With GGA-PBEsol, we obtain for Ba₂MnS₆U [Fm3̄m] a Poisson's ratio (Hill average) of 0.305, a longitudinal speed of sound in a polycrystal of 4.459 km/s, a transverse speed of sound in a polycrystal of 2.360 km/s and an elastic Debye temperature of 273.2 K.
With HSE06 hybrid DFT, we obtain for ordered ZnGeTe₀.₂₅Se₀.₇₅ [P3m1] a Poisson's ratio (Hill average) of 0.261, a longitudinal speed of sound in a polycrystal of 2.336 km/s, a transverse speed of sound in a polycrystal of 1.329 km/s, an elastic Debye temperature of 152.1 K and a density of states within about 0.4 eV of the Fermi level of 0.278 states/eV per atom.
With GGA-PBEsol, we obtain for CaPPt [P2₁3] a Poisson's ratio (Hill average) of 0.352, a longitudinal speed of sound in a polycrystal of 4.393 km/s, a transverse speed of sound in a polycrystal of 2.100 km/s and an elastic Debye temperature of 260.2 K.
Calculations on Y3UBi4 [Pm-3m] with DFT-LDA yield a Poisson's ratio (Hill average) of 0.279, a longitudinal speed of sound in a polycrystal of 3.465 km/s, a transverse speed of sound in a polycrystal of 1.919 km/s and an elastic Debye temperature of 206.0 K.
Calculations on Br₃Ca₃P [Pm3̄m] with r2SCAN meta-GGA yield a Poisson's ratio (Hill average) of 0.226, a longitudinal speed of sound in a polycrystal of 4.862 km/s, a transverse speed of sound in a polycrystal of 2.892 km/s and an elastic Debye temperature of 310.5 K.
Calculations on Au₃S₄Ta [P4̄3m] with PET-OMat-S (machine-learned potential) yield a Poisson's ratio (Hill average) of 0.240, a longitudinal speed of sound in a polycrystal of 3.135 km/s, a transverse speed of sound in a polycrystal of 1.835 km/s and an elastic Debye temperature of 200.9 K.
With r2SCAN meta-GGA, we obtain for Co₃Cr [Pm3̄m] (remark: doubtful) a Poisson's ratio (Hill average) of 0.158, a longitudinal speed of sound in a polycrystal of 4.848 km/s, a transverse speed of sound in a polycrystal of 3.091 km/s and an elastic Debye temperature of 457.1 K.
With HSE06 hybrid DFT, we obtain for ScCoRhSn [Pmmm] a Poisson's ratio (Hill average) of 0.284, a longitudinal speed of sound in a polycrystal of 5.144 km/s, a transverse speed of sound in a polycrystal of 2.825 km/s and an elastic Debye temperature of 371.0 K.
With PET-OMAD-S (machine-learned potential), we obtain for Al₂Lu₆N [Fm3̄m] a Poisson's ratio (Hill average) of 0.278, a longitudinal speed of sound in a polycrystal of 3.586 km/s, a transverse speed of sound in a polycrystal of 1.990 km/s and an elastic Debye temperature of 236.5 K.
Calculations on YbPd2 [Fd-3m] with SevenNet-l3i5 (machine-learned potential) yield a Poisson's ratio (Hill average) of 0.366, a longitudinal speed of sound in a polycrystal of 3.642 km/s, a transverse speed of sound in a polycrystal of 1.676 km/s and an elastic Debye temperature of 211.4 K.
Calculations on Cl₆Fr₂Ni [Fm3̄m] with GGA-PBEsol yield a Poisson's ratio (Hill average) of 0.289, a longitudinal speed of sound in a polycrystal of 2.077 km/s, a transverse speed of sound in a polycrystal of 1.132 km/s and an elastic Debye temperature of 120.8 K.
With GGA-PBEsol, we obtain for Co₃Fe₂Pd₂ [C2/m] a Poisson's ratio (Hill average) of 0.339, a longitudinal speed of sound in a polycrystal of 5.623 km/s, a transverse speed of sound in a polycrystal of 2.778 km/s and an elastic Debye temperature of 405.3 K.
With PET-OMat-S (machine-learned potential), we obtain for AgAu₃GeSb₃ [Pm3̄m] a Poisson's ratio (Hill average) of 0.423.
With r2SCAN meta-GGA, we obtain for Ir₃Mn₄PtSn₄ [P4̄3m] (remark: not the ground state) a Poisson's ratio (Hill average) of 0.377, a longitudinal speed of sound in a polycrystal of 4.058 km/s, a transverse speed of sound in a polycrystal of 1.802 km/s and an elastic Debye temperature of 224.8 K.
Calculations on ordered Si₀.₅Sn₀.₃₇₅Ge₀.₁₂₅ [P4̄3m] with DFT-LDA yield a Poisson's ratio (Hill average) of 0.228 and a Vickers hardness (empirical estimate) of 7.016 GPa.
Calculations on Mn₂NiRhSe₈ [C2/m] with r2SCAN+rVV10 (remark: not the ground state) yield a Poisson's ratio (Hill average) of 0.315.
Calculations on Co₄MnTe₆ [R3̄] with GGA-PBEsol (remark: not the ground state) yield a Poisson's ratio (Hill average) of 0.302, a longitudinal speed of sound in a polycrystal of 4.360 km/s, a transverse speed of sound in a polycrystal of 2.321 km/s and an elastic Debye temperature of 291.5 K.
Calculations on alpha-W with GGA-PBEsol yield a Poisson's ratio (Hill average) of 0.292, a longitudinal speed of sound in a polycrystal of 5.232 km/s, a transverse speed of sound in a polycrystal of 2.835 km/s and an elastic Debye temperature of 376.3 K. In the lab, it shows a Poisson's ratio of 0.284 (bcc), a longitudinal speed of sound of 5.41 km/s (bulk (plate) velocity, drawn), a transverse speed of sound of 2890 m/s (298 K, annealed) and a Debye temperature of 383 K (A2).
Calculations on Fe4PdPtB4 [P4/m] with r2SCAN meta-GGA yield a Poisson's ratio (Hill average) of 0.288, a longitudinal speed of sound in a polycrystal of 6.096 km/s, a transverse speed of sound in a polycrystal of 3.327 km/s and an elastic Debye temperature of 515.1 K.
With r2SCAN meta-GGA, we obtain for CoCu₁₀Ru [Cm] a Poisson's ratio (Hill average) of 0.359, a longitudinal speed of sound in a polycrystal of 5.064 km/s, a transverse speed of sound in a polycrystal of 2.374 km/s and an elastic Debye temperature of 350.4 K.
With GGA-PBEsol, we obtain for NiPdPt₁₀ [Cm] a Poisson's ratio (Hill average) of 0.387, a longitudinal speed of sound in a polycrystal of 4.240 km/s, a transverse speed of sound in a polycrystal of 1.819 km/s and an elastic Debye temperature of 249.4 K.
Calculations on Br₆Fr₂W [Fm3̄m] with GGA-PBEsol yield a Poisson's ratio (Hill average) of 0.282, a longitudinal speed of sound in a polycrystal of 1.800 km/s, a transverse speed of sound in a polycrystal of 0.992 km/s and an elastic Debye temperature of 101.7 K.
Calculations on Ta2MoFe [Fm-3m] with GGA-PBEsol yield a Poisson's ratio (Hill average) of 0.298, a longitudinal speed of sound in a polycrystal of 5.337 km/s, a transverse speed of sound in a polycrystal of 2.862 km/s and an elastic Debye temperature of 385.2 K.
With HISS, we obtain for ordered Ta₀.₅Nb₀.₅W [F4̄3m] a Poisson's ratio (Hill average) of 0.396.
With r2SCAN meta-GGA, we obtain for O₄SrY₂ [Fd3̄m] a Poisson's ratio (Hill average) of 0.343, a longitudinal speed of sound in a polycrystal of 6.067 km/s, a transverse speed of sound in a polycrystal of 2.963 km/s and an elastic Debye temperature of 387.4 K. In experiments on O4SrY2 (Pnma), the longitudinal speed of sound is 6.175 km/s (polycrystal, 99% dense, ultrasonic pulse-echo), the transverse speed of sound is 3.479 km/s (polycrystal, 99% dense, ultrasonic pulse-echo) and the Debye temperature is 471 K (polycrystal, from elastic constants, from room-temperature sound velocities, ultrasonic pulse-echo).
Calculations on Ba₃OSc [Pm3̄m] with GGA-PBEsol yield a Poisson's ratio (Hill average) of 0.274, a longitudinal speed of sound in a polycrystal of 3.266 km/s, a transverse speed of sound in a polycrystal of 1.822 km/s and an elastic Debye temperature of 188.3 K.
With GGA-PBEsol, we obtain for AlCaF₆ [Fm3̄m] a Poisson's ratio (Hill average) of 0.352.
With MACE-MPA-0 (machine-learned potential), we obtain for FeLaO₆Sr₂ [Fm3̄m] (remark: not the ground state) a Poisson's ratio (Hill average) of 0.346, a longitudinal speed of sound in a polycrystal of 5.557 km/s, a transverse speed of sound in a polycrystal of 2.693 km/s and an elastic Debye temperature of 369.2 K.
Calculations on Al₃Co₃GaIr [Pmmm] with r2SCAN meta-GGA yield a Poisson's ratio (Hill average) of 0.279, a longitudinal speed of sound in a polycrystal of 6.142 km/s, a transverse speed of sound in a polycrystal of 3.400 km/s and an elastic Debye temperature of 492.8 K.
Calculations on CrF₆La [Fm3̄m] with GGA-PBEsol yield a Poisson's ratio (Hill average) of 0.337.
With GGA-PBEsol, we obtain for Cr₃Pd [Pm3̄n] a Poisson's ratio (Hill average) of 0.384, a longitudinal speed of sound in a polycrystal of 6.218 km/s, a transverse speed of sound in a polycrystal of 2.698 km/s and an elastic Debye temperature of 394.7 K.
Calculations on Mo₁₃Ta₃ [Pm3̄m] with MACE-MPA-0 (machine-learned potential) yield a Poisson's ratio (Hill average) of 0.345, a longitudinal speed of sound in a polycrystal of 6.241 km/s, a transverse speed of sound in a polycrystal of 3.032 km/s and an elastic Debye temperature of 401.6 K.